Crystal & Space group & System & Functional & Remark & Calculated energy gap [eV] & measured \\
\hline
Cs2ZrBr6 & P-3m1 & - & DD-RSH-CAM & - & 5.40 & Cs2ZrBr6 (Fm-3m): optical gap 3.76 eV (nanostructure, UV-visible absorption onset) \\
SrMg₂Sn₂ & I4/mmm, No. 139 & - & hybrid DFT (HSE06) & - & 0.00 & - \\
Li₂BaSe₂ & I4/mmm, No. 139 & - & DFT (LDA) & - & 1.56 & - \\
IrPd₃Cu₄ & P4/mmm, No. 123 & - & r2SCAN-L & - & 0.00 & - \\
CuSi & Immm & at 2.5 GPa & hybrid DFT (HSE06) & - & 0.00 & - \\
Ta₂V₃ & Fmmm, No. 69 & - & hybrid DFT (HSE06) & - & 0.00 & - \\
RbLiZnSe₂ & I-4m2, No. 119 & - & hybrid DFT (HSE06) & - & 2.94 & - \\
Na₂ThAs₂ & P-3m1, No. 164 & +1.2% biaxial strain in the (11-20) plane & mTASK & - & 2.34 & - \\
BaPdSn3 & Fmm2 & - & optB88-vdW & - & 0.00 & - \\
AgAuHgSiSeTe₃ & P1, No. 1 & - & HSEsol & - & 0.62 & - \\
Al₂BiSbTe₄ & P2/m, No. 10 & - & DFT (LDA) & - & 0.00 & - \\
Zr₃S₃SeTe₂ & Cm, No. 8 & +3% biaxial strain in the (001) plane, other dimensions held & r2SCAN+D3(BJ) & - & 0.35 & - \\
AgCdSbO4 & I-4 & - & PBEsol+D3(BJ) & - & 0.00 & - \\
SrPbBr₄ & P4/mmm, No. 123 & - & hybrid DFT (HSE06) & - & 3.56 & - \\
Ti4Zn & I4/mmm & - & hybrid DFT (HSE06) & doubtful: it relaxed to a cell whose proportions differ from the given one's by over 8% & 0.00 & - \\
Sr₂AgCuS₄ & C2/m, No. 12 & - & hybrid DFT (HSE06) & - & 0.86 & - \\